Computed values

## ordered TlRbTe₀.₅Se₀.₅ (space group C2/c)
HSE results
computed direct band gap: 1.274 eV

## CaNb₂S₆ (space group C2/m), under uniaxial strain of -3% in the [100] direction
DFT-LDA results
computed direct band gap: 0.993 eV

## KFeAlH₆ (space group P312), lattice parameters set to KOsAlH₆ values
TASK results
computed direct band gap: 1.898 eV

## Ag3PS4 (space group P-43m)
HSEsol results
computed direct band gap: 1.835 eV
lab value: Ag3PS4 (Pmn21): band gap = 2.43 eV (powder, diffuse reflectance)

## ordered Mg₀.₇₅Hg₀.₂₅S₀.₅Se₀.₅ (space group R3m)
evGW0@PBEsol results
computed direct band gap: 2.185 eV

## LN-type zinc metastannate
r²SCAN results
computed direct band gap: 2.088 eV
lab value: band gap = 3.4 eV

## C10H2I2O2S2 (space group P21/c), at 3 GPa
optB88-vdW results
computed direct band gap: 0.556 eV

## spinel ZnGa2O4 (space group Fd-3m), +0.8% uniaxial strain along [001]
HSE results
computed direct band gap: 4.524 eV
energy relative to the unstrained structure: 0.276 meV/atom
axial stress under uniaxial loading (tensile positive): 1.224 GPa

## In3Al2PSb4 (space group C2), -1.5% biaxial strain in the (001) plane
evGW@r2SCAN results
computed direct band gap: 1.443 eV

## MgGaBSe₂STe (space group P1)
HSE results
computed direct band gap: 2.979 eV

## C7H4Br2O (space group P21/m), +1.5% biaxial strain in the (010) plane
DD-RSH-CAM results
computed direct band gap: 4.437 eV

## AuAlSe₂ (space group I4̄2d)
DFT-LDA results
remark: doubtful: the gap is so narrow that the bands may be crossed or inverted
computed direct band gap: 0.059 eV

## BeAg₂HfS₄ (space group I4̄2m)
r²SCAN results
computed direct band gap: 2.266 eV

## Ga₆PAs₅ (space group C2), under uniaxial strain of +3% in the [100] direction
QSGW results
computed direct band gap: 1.709 eV

## Cr2MoS2Se4 (space group P3m1)
HSE results
computed direct band gap: 1.128 eV
optical transition energy (median): 3.536 eV

## SnHg3Se4 (space group I-42m), +2% uniaxial strain along [100], other dimensions held
DFT-LDA results
remark: doubtful: the gap is so narrow that the bands may be crossed or inverted
computed direct band gap: 0.990 eV

## Hg7O3Cl2 (space group Pbcm), +2% biaxial strain in the (001) plane, other dimensions held
HSE results
computed direct band gap: 1.926 eV
energy relative to the unstrained structure: 5.204 meV/atom
half-trace of the in-plane stress tensor (compression negative): 1.711 GPa

## In2Al4AsPSb4 (space group Cm), +3.38% shear strain between [001] and [010]
r2SCAN0 results
computed direct band gap: 1.013 eV

## C₃H₅NS₂ (space group P1̄), at 3 gigapascals
rev-vdW-DF2 results
computed direct band gap: 2.493 eV

## Ca2PbO4 (space group I4/mmm), on the lattice of Ca2ZrO4
HSE results
computed direct band gap: 3.617 eV
hole effective mass (harmonic mean over directions): 0.535 mₑ

## BaPb₂Te₃ (space group P3̄m1)
DD-r2SCANH results
computed direct band gap: 1.845 eV
optical transition energy (median): 3.455 eV

## Li₄Ge₂S₅O (space group Cm)
MN15-L results
computed direct band gap: 1.331 eV

## C6H8N2O2 (space group P21/c)
RS-DDH results
computed direct band gap: 4.569 eV

## tin disulfide, 2D sheet
HSE06@PBE results
computed direct band gap: 2.705 eV

## 6H-zinc sulfide, (101̄0) in-plane biaxial strain of +1%
HSE results
computed direct band gap: 3.214 eV
energy relative to the unstrained structure: 1.338 meV/atom
half-trace of the in-plane stress tensor (compression negative): 1.324 GPa
lab value: unstrained ZnS (6H, P63mc): band gap = 3.84 eV

## BaAg₂SnSe₃Te (space group P1), (001) biaxial strain, ε_∥ = -3%, ε_⊥ = 0
WC results
remark: doubtful: the gap is so narrow that the bands may be crossed or inverted
computed direct band gap: 0.133 eV

## Cs₂MgPb (space group Cmcm)
GGA-PBEsol results
remark: doubtful: the gap is so narrow that the bands may be crossed or inverted
computed direct band gap: 0.094 eV

## InSnO₃ (space group P3̄1m), (0001) in-plane biaxial strain of -2.4%
HSE12 results
computed direct band gap: 3.129 eV
optical transition energy (median): 8.506 eV

## ordered AlTe₀.₅Se₀.₅ (space group P6₃mc)
evGW0@r2SCAN results
computed direct band gap: 2.816 eV

## Li7TaO6 (space group R3), +1% biaxial strain in the (10-10) plane, other dimensions held
r²SCAN results
computed direct band gap: 5.149 eV

## Li3SbO4 (space group I4/mmm)
HSE results
computed direct band gap: 4.201 eV
hole effective mass (harmonic mean over directions): 1.189 mₑ

## ordered In₀.₅Ga₀.₂₅Al₀.₂₅Se (space group I4̄)
r²SCAN results
computed direct band gap: 1.983 eV